germanium (space group P4$_{3}$2$_{1}$2, No. 96), +2.4% uniaxial deformation along [110], cell otherwise fixed
functional: GLLB-SC
remark: doubtful: the k-points may have missed a band edge, or a crossing of bands
theoretical minimum direct band gap: 0.371 eV

Zn$_{2}$PCl (space group P3m1, No. 156), (0001) in-plane biaxial strain of +1.5%
functional: PBE+D3(BJ)
strain perpendicular to the (0001) plane: -0.854 %

In2GaP3 (space group P3m1), +2% biaxial strain in the (0001) plane, other dimensions held
functional: MACE-MPA-0 (machine-learned potential)
energy difference ΔE with respect to the unstrained lattice: 9.571 meV/atom
mean biaxial stress (tension positive): 2.957 GPa

c-boron arsenide
functional: HSE06@PBE
theoretical minimum direct band gap: 4.090 eV
experiment: smallest direct gap 4.12 eV (zinc blende, 300 K, spectroscopic ellipsometry)

HfNb2N3 (space group I4/mmm), +0.5% biaxial strain in the (110) plane
functional: DFT (PBEsol)
volume: 11.0 A^3/atom

CdCl2-type nickel(II) chloride, (0001) in-plane biaxial strain of -1%
functional: PBE+D3(BJ)
remark: doubtful
m$_{e}$*: 1.62 m₀

cesium thallium trichloride (space group Fm$\bar{3}$m, No. 225), uniaxial [111] strain of +2%
functional: HSE06@PBE
theoretical band gap: 1.63 eV
experiment: unstrained CsTlCl3 (double perovskite): band gap 2.5 eV (indirect)

HfTi3Si4 (space group Pm)
functional: DFT (PBE)
lattice parameter a: 5.084 Å
length of lattice vector b: 3.685 Å
lattice parameter c: 6.649 Å
mass per unit volume: 5.790 g/cm3
⟨d$_{NN}$⟩: 2.516 Å
conventional unit-cell parameter β: 90.51 deg

copper (space group Fm$\bar{3}$m, No. 225)
functional: DFT (PBEsol)
isotropic aggregate V$_{S}$: 2.523 km/s
elastic-constant Debye temperature T$_{D}$: 375.4 K
experiment: transverse speed of sound 2.26 km/s (293 K, isotropic solid), Debye temperature 320 K (approximate, rounded value)

hafnium germanate (space group Cmmm, No. 65)
functional: MACE-MPA-0 (machine-learned potential)
remark: without LO-TO splitting
ω$_{max}$(Γ): 763 1/cm

Ga$_{3}$SbTe$_{6}$ (space group R3m, No. 160)
functional: PBE+D3(BJ)
theoretical band gap: 0.00 eV

Sn$_{2}$GeSe$_{6}$ (space group P$\bar{3}$1m, No. 162), (0001) in-plane biaxial strain of +1.2%
functional: r2SCAN+D3(BJ)
lattice parameter a: 6.576 Å
lattice parameter c: 6.158 Å
mass per unit volume: 5.645 g/cm3
⟨d$_{NN}$⟩: 2.621 Å
shortest Sn–neighbor distance in the first coordination shell: 2.715 Å
maximum distance from Sn to its first-shell neighbors: 2.715 Å